Calculations on BMgNi3 (Pm-3m) (in the unit cell of MgCNi3) with revPBE yield a net moment of 0.00 μB per atom.
Calculations on Bi2FeO6Sc (R3) (under +2.25% shear between [11-20] and [0001]) with LDA+U (remark: not the ground state) yield a net moment of 0.50 μB per atom.
With PBE+U, we obtain for TlCrMo2O8 (P-3m1) a net moment of 0.25 μB per atom.
Calculations on IrLi4O6Ru (C2) (+0.8% (010) biaxial strain) with TPSS yield a net moment of 0.25 μB per atom.
Calculations on Fe2O6PbSn (P4/mmm) with GGA-PBEsol yield a net moment of 0.64 μB per atom.
Calculations on Mn3Si (trimanganese silicide) (Fm-3m) with GGA-PBEsol (remark: doubtful) yield a net moment of 0.27 μB per atom.
Calculations on pyrochlore Mn2O7Y2 (-2.25% strain along [001], no Poisson relaxation) with GGA-PBEsol yield a net moment of 0.55 μB per atom. When unstrained Mn2O7Y2 (Fd-3m) is measured, the saturation moment per atom is 0.4818 μB (powder, 5 K, magnetization versus field).
With WC, we obtain for Ni5Pt (P2/m) a net moment of 0.58 μB per atom.
Calculations on MnFeCo6 (P4/mmm) with GGA-PBEsol (remark: doubtful) yield a net moment of 1.12 μB per atom.
Calculations on Co3NiPbSi (P3m1) (ε_[0001] = -1%, uniaxial) with GGA-PBE yield a net moment of 0.39 μB per atom.
Calculations on Mn3AlC (Pm-3m) (at 2.5 GPa) with GGA-PBE yield a net moment of 0.80 μB per atom. In the lab, Mn3AlC (Pm-3m) shows a net moment of 0.72 μB/atom (extrapolated to 0 K, from the saturation magnetisation, on an induction-melted alloy).
With GGA-PBEsol, we obtain for MnCoPdNi (Pmm2) a net moment of 1.57 μB per atom.
Calculations on Bi9Co4Y11 (Cmmm) with GGA-PBE yield a net moment of 0.00 μB per atom.
With WC, we obtain for Mn3Ga (Pm-3n) a net moment of 0.29 μB per atom. In the lab, Mn3Ga (D0_22, I4/mmm) shows a saturation moment per atom of 0.1 μB.
With GGA-PBE, we obtain for CoFeNi (I4mm) (-2% (100) biaxial strain) a net moment of 1.62 μB per atom. In the lab, unstrained Fe0.3333Co0.3333Ni0.3333 (alloy, Fm-3m) shows a saturation moment per atom of 1.7 μB (5 K, SQUID magnetometry).
Calculations on MoReS3Te (P3m1) (at 0.5 GPa) with PBE+D3(BJ) yield a net moment of 0.05 μB per atom.
With GGA-PBE, we obtain for Cr3KO8 (C2/m) a net moment of 0.25 μB per atom.
With revTPSS, we obtain for Mn2Co3Pd3 (P-4m2) a net moment of 1.70 μB per atom.
With GGA-PBEsol, we obtain for Cu2ZnSnO4 (P-3m1) a net moment of 0.00 μB per atom.
With WC, we obtain for BeCdPb2Ti (P4/nmm) (remark: doubtful) a net moment of 0.11 μB per atom.
Calculations on Na2LiCrF7 (Ima2) with PBE+U yield a net moment of 0.18 μB per atom.
With PBE+U, we obtain for BaCr2O8P2 (P1) a net moment of 0.61 μB per atom.
Calculations on Nb2Ni3O9Zn (P3c1) with PBE+U yield a net moment of 0.00 μB per atom.
With GGA-PBE, we obtain for MnRb2Te2 (Ibam) (at 8 GPa) a net moment of 1.00 μB per atom.
With PW91, we obtain for Al4Ir2MnNi (Cmmm) (in the unit cell of MnCo2NiAl4) a net moment of 0.11 μB per atom.
Calculations on grattarolaite (Fe3O7P) (-0.75% (0001) biaxial strain) with HSEsol (remark: not the ground state) yield a net moment of 1.36 μB per atom.
With TPSS, we obtain for Cu2CoSiS4 (I-42m) (at 10 GPa) a net moment of 0.00 μB per atom.
With GGA-PBEsol, we obtain for AsCdTb (P-6m2) (in the unit cell of TbInAs) a net moment of 1.96 μB per atom.
Calculations on MnFePd3Ni3 (P4mm) (-1.5% biaxial strain in the (001) plane, other dimensions held) with GGA-PBE yield a net moment of 1.18 μB per atom.
Calculations on ReSe4Ti (P-6m2) with PBE+D3(BJ) yield a net moment of 0.10 μB per atom.
Calculations on FeO (Fm-3m) with GGA-PBE yield a net moment of 2.00 μB per atom.
With LDA, we obtain for Ni2PdPt (P2/m) a net moment of 0.53 μB per atom.